Calculated properties

Crystal	Symmetry	observed	Method	Atomic volume [Å3/atom]
SrAuSb (strontium gold antimonide)	P63/mmc	volume 27.40 Å³/atom (diffraction)	r²SCAN+rVV10	27.7
bismuth ferrite	Cc	BiFeO3 (R3c): volume 12.47 Å³/atom (295 K, diffraction)	r²SCAN+rVV10	13.8